Calculated properties

- palmierite-type barium orthovanadate: r2SCAN+rVV10 calculated width of the largest electronic gap close to EF 4.287 eV, calculated energy of the lowest unoccupied state relative to the highest occupied state 4.287 eV; vs measured: optical gap 3.57 eV (powder, diffuse reflectance edge)
- AsNbO4 [P21]: TASK calculated width of the largest electronic gap close to EF 3.737 eV, calculated energy of the lowest unoccupied state relative to the highest occupied state 3.737 eV
- CaSb3 [C2/m], neutral Ca-on-Sb antisite (3-fold site), 32-atom cell: DFT-HSE06 density of states within about 0.4 eV of the Fermi energy 0.173 states/eV per atom
- YAu4 [C2/m, monoclinic]: HISS calculated VBM–CBM gap 0.00 eV
- delta′-dititanium nitride, vanadium replacing Ti, V doping level: 25%: DFT-HSE06 density of states within about 0.4 eV of the Fermi energy 0.348 states/eV per atom
- IrRh2CoAl4 [R-3m, rhombohedral]: SevenNet-0 (machine-learned potential) (remark: without LO-TO splitting) top zone-centre optical mode 289 cm⁻¹
- Co2GaGe [Fm-3m, cubic]: DFT (LDA) density of states within about 0.4 eV of the Fermi energy 0.645 states/eV per atom, spin polarisation of the electronic states near the Fermi level -0.93 %, largest single-site spin moment (m_max) 0.524 μ_B
- ordered Ga0.875Al0.125Se0.625S0.375 [P3m1, trigonal], neutral S-on-Se antisite defect (site 5 of 5), 48-atom host supercell, chemical potentials taken from the elemental phases: r2SCAN+rVV10 (remark: doubtful: it includes the strain energy of another functional's geometry) formation energy -0.32 eV